First-principles data

Mg$_{5}$SbZn$_{3}$S$_{9}$ [P1], long dopant–dopant distance by HSE06 hybrid DFT (remark: doubtful: the cell, or its vacuum, may be too small for this result) => E(pair) − E(isolated defects) -0.087 eV
hexagonal lithium cadmium borate by TASK => calculated widest band gap in the vicinity of the Fermi level 3.869 eV, calculated gap between the highest occupied and lowest unoccupied levels 3.869 eV
Sc$_{4}$Ir$_{2}$In [R$\bar{3}$m], neutral point defect V$_{\mathrm{Sc}}$ (10-fold site), relative to the pure elements, supercell of 49 atoms by DFT (PBEsol) => formation energy E$_{f}$ 1.95 eV
ordered NiSe$_{0.5}$S$_{1.5}$ [P$\bar{3}$m1], 2D slab, number of layers: 2 by HISS => electron work function 5.41 eV
BaNi$_{2}$As$_{2}$O$_{8}$ [R$\bar{3}$], point defect P$_{\mathrm{As}}$, 1-in-8 replacement by RS-DDH => calculated widest band gap in the vicinity of the Fermi level 5.414 eV, calculated gap between the highest occupied and lowest unoccupied levels 5.414 eV, cell spin magnetic moment 16 μB, largest on-site spin moment 1.752 μB
ordered W$_{0.25}$Mo$_{0.75}$Se$_{0.75}$Te$_{1.25}$ [P1] by N12-SX => calculated widest band gap in the vicinity of the Fermi level 1.159 eV, calculated gap between the highest occupied and lowest unoccupied levels 1.159 eV
Y$_{4}$ZnAl$_{3}$ [P4/mmm], (110) surface plane, 7.5 Å thin film by HSEsol => electron work function 3.74 eV
FeRu$_{3}$P$_{4}$ [C2] by DFT (PBEsol) => calculated band gap E$_{g}$ 0.00 eV
NbMo3Se4Te4 [P3m1], Cr substituting for Mo (next to 6 Se), 1 in 9 by r²SCAN+rVV10 (remark: doubtful: the cells may be in different spin or electronic states, so their differences needn't come from the stated change) => DOS near E$_{F}$ (about ±0.4 eV) 0.262 states/eV per atom, near-E$_{F}$ spin polarization -8.62 %, cell spin magnetic moment 2.503 μB
α′-Ag$_{3}$In [Pm$\bar{3}$m], (311) surface plane, 5.0 Å thin film by DFT (PBEsol) => calculated band gap E$_{g}$ 0.00 eV
Pd2P2O7 [C2/c], Cu substituting for Pd (site 2 of 2), 1 in 8 by HSE06 hybrid DFT => calculated widest band gap in the vicinity of the Fermi level 2.843 eV, calculated gap between the highest occupied and lowest unoccupied levels 2.843 eV, cell spin magnetic moment 1 μB, largest on-site spin moment 0.803 μB
YCuOSe [P4/nmm], (100) surface plane, 9.6 Å thin film by mBEEF => calculated minimum direct band gap 1.156 eV [measured: bulk YCuOSe (tetragonal, P4/nmm): optical gap 2.58 eV (powder, direct, diffuse reflection)]
IrGe$_{4}$ [P3$_{1}$21], point defect Sb$_{\mathrm{Ir}}$, 1-in-6 replacement by r2SCAN meta-GGA => energy of substitution 3.77 eV
Y$_{3}$TaPd$_{12}$ [P4/mmm], neutral point defect V$_{\mathrm{Pd}}$ (site 1 of 5), 32-atom supercell by DFT (PBEsol) => DOS near E$_{F}$ (about ±0.4 eV) 0.255 states/eV per atom
titanium monoxide (TiO) [P$\bar{6}$2m], point defect Rh$_{\mathrm{Ti}}$ (3-fold site), 1-in-18 replacement by r²SCAN+SOC => energy of substitution 3.92 eV
chalcopyrite CuBS$_{2}$ by r2SCAN meta-GGA => calculated widest band gap in the vicinity of the Fermi level 1.952 eV, calculated gap between the highest occupied and lowest unoccupied levels 1.952 eV [measured: optical gap 3.61 eV (at an unstated temperature, by diffuse reflectance, on a powder)]
In$_{3}$N$_{2}$P [Imm2], (100) surface plane, 5.6 Å thin film by DFT (PBEsol) => conduction band minimum below the vacuum level 4.48 eV
UMoC2 [Pnma], (001) surface, 16.5 Å film by r2SCAN meta-GGA => electron work function 4.81 eV
W₂V₂S₅Te₃ [No. 6] by DFT-LDA => E$_{f}$ -0.73 eV atom⁻¹
Sr$_{2}$MgAu$_{4}$In$_{3}$ [C222], point defect Pt$_{\mathrm{Au}}$ (site 1 of 3), 1-in-12 replacement by DFT (PBEsol) => DOS near E$_{F}$ (about ±0.4 eV) 0.481 states/eV per atom
Co3NiCu2 [Pm] by MACE-MPA-0 (machine-learned potential) => modulus of rigidity (Hill average) 85.82 GPa, isotropic Young's modulus in the Voigt–Reuss–Hill (VRH) scheme 221.0 GPa, Poisson's ratio (Hill) 0.287, polycrystalline longitudinal sound velocity 5.685 km/s, shear sound speed (polycrystalline) 3.105 km/s, Debye temperature from elastic constants 459.8 K
MnBr2 [P63mc], sheet, 3 layers by rev-vdW-DF2 => mean nearest-neighbour (NN) spacing 2.683 Å, vertical height h between the lowest and highest atoms 15.58 Å, mean interlayer distance 6.270 Å
TiPtAu [P4/nmm], (110) surface plane, 9.5 Å thin film by r2SCAN meta-GGA => mean nearest-neighbour (NN) spacing 2.632 Å, z$_{max}$ − z$_{min}$ of the slab's atomic positions 7.271 Å, minimum nearest-neighbour distance 2.544 Å
La$_{12}$AgAu$_{2}$Zn$_{6}$Al$_{3}$ [C2] by PET-OMAD-S (machine-learned potential) (remark: doubtful: this method may have relaxed the cell to another structure than the given one) => E$_{f}$ -0.45 eV atom⁻¹
LiUN$_{2}$ [I4$_{1}$/amd], point defect Y$_{\mathrm{U}}$, 12.5% Y doping by MVS => DOS near E$_{F}$ (about ±0.4 eV) 0.194 states/eV per atom, near-E$_{F}$ spin polarization 86.19 %, cell spin magnetic moment 4.996 μB, largest on-site spin moment 1.040 μB
NbSn$_{2}$ [I4/mmm], (100) surface plane, 9.1 Å thin film by DFT (PBEsol) => DOS near E$_{F}$ (about ±0.2 eV) 0.845 states/eV per atom
Ag2SnGeSi2P6 [P1] by r2SCAN meta-GGA => theoretical density 4.277 g/cm3, mean nearest-neighbour (NN) spacing 2.303 Å, unit-cell parameter a 6.738 Å, b 6.759 Å, unit-cell parameter c 6.836 Å, mean Ge–neighbor distance (4 nearest neighbors) 2.352 Å
SnSi3C2Ge2 [C2], neutral Sn vacancy, 32-atom cell, from the pure elements by PET-OMat-S (machine-learned potential) => formation energy E$_{f}$ 1.73 eV
In$_{2}$TiF$_{6}$ [C2/m], (010) surface plane, 11.3 Å thin film by HSE06 hybrid DFT => calculated minimum direct band gap 2.235 eV
Mn$_{2}$NiO$_{8}$, point defect Ru$_{\mathrm{Mn}}$ in a sheet, 1-in-6 replacement by DFT (PBEsol) (remark: doubtful) => energy of substitution 2.08 eV
Pd$_{4}$AuZn$_{5}$ [P4/mmm], (110) surface plane, 4.1 Å thin film by r2SCAN meta-GGA => electron work function 4.59 eV
MgBeCd$_{2}$Te$_{4}$ [Cm], (010) surface plane, 11.0 Å thin film by r²SCAN+rVV10 => conduction band minimum below the vacuum level 3.36 eV